| crystal | symmetry | case | theory | atomic volume [Å³/atom] | measured |
|---|---|---|---|---|---|
| O2 Si1 | I4/m, No. 87 | - | r2SCAN+rVV10 | 15 | O2 Si1 (P3221): volume = 12.56 Å³/atom (diffraction) |
| Hf1 Pd2 Tl1 | Fm-3m, No. 225 | - | r²SCAN | 18 | - |
| ordered K<sub>0.5</sub>Na<sub>0.5</sub>AlTe<sub>2</sub> | I-4, No. 82 | - | r2SCAN+rVV10 | 34 | - |
| Ni1 O1 Zr3 | Cmcm, No. 63 | - | r²SCAN | 16 | - |
| Ge2 La1 Rh2 | I4/mmm, No. 139 | - | r²SCAN | 19 | - |
| BaB6 | Pm-3m | - | r²SCAN | 11 | volume = 11.11 Å³/atom (diffraction) |
| trigonal Na<sub>4</sub>Ti<sub>5</sub>O<sub>12</sub> | - | - | r²SCAN | 11 | Na4Ti5O12 (P3): volume = 11.15 Å³/atom (295 K, diffraction) |
| ordered K<sub>0.5</sub>Na<sub>0.5</sub>SbS<sub>2</sub> | C2, No. 5 | - | r2SCAN+rVV10 | 26 | - |
| Ca3 O1 Si1 | C222<sub>1</sub>, No. 20 | - | HSE | 21 | Ca3 O1 Si1 (Pnma): volume = 20.98 Å³/atom (diffraction) |
| Ga1 K1 Ni3 S2 | R-3m, No. 166 | - | r²SCAN | 20 | - |
| C1 N1 Nb2 | R-3m, No. 166 | - | r²SCAN | 11 | - |
| Sb1 Y1 Zr1 | I4/mmm, No. 139 | - | GGA-PBEsol | 24 | - |
| Be1 La1 Ni4 | P-6m2, No. 187 | - | GGA-PBEsol | 13 | - |
| 2H-CdI<sub>2</sub> | P-3m1, No. 164 | - | optB86b-vdW | 36 | CdI2 (P3m1): volume = 35.47 Å³/atom (diffraction) |
| Br1 F2 Sc1 | P4/mmm, No. 123 | - | r²SCAN | 21 | - |
| Ti2Pd3Pt3 | R-3m | - | r²SCAN | 15 | - |
| F6 H1 N1 | I-4m2, No. 119 | - | r2SCAN+D3 | 13 | - |
| B3 Mo2 | P6<sub>3</sub>/mmc, No. 194 | - | r²SCAN | 10 | - |
| YIr2Si2 | I4/mmm | - | r²SCAN | 16 | YIr2Si2 (P4/nmm): volume = 16.12 Å³/atom (293 K, diffraction) |
| Ca1 In6 P6 | R-3m, No. 166 | spin-unpolarized | r²SCAN | 26 | - |
| delafossite LaCuO2 | R-3m | - | r²SCAN | 18 | volume = 18.10 Å³/atom (diffraction) |
| Cl1 F6 O2 Sb1 | Cmm2, No. 35 | - | r2SCAN+rVV10 | 14 | Cl1 F6 O2 Sb1 (P2/c): volume = 14.86 Å³/atom (100 K, diffraction) |
| Ca3 F2 O12 Ta4 | R-3m, No. 166 | - | HSE | 13 | - |
| Ca1 H1 N1 | Pmmn, No. 59 | - | r²SCAN | 12 | - |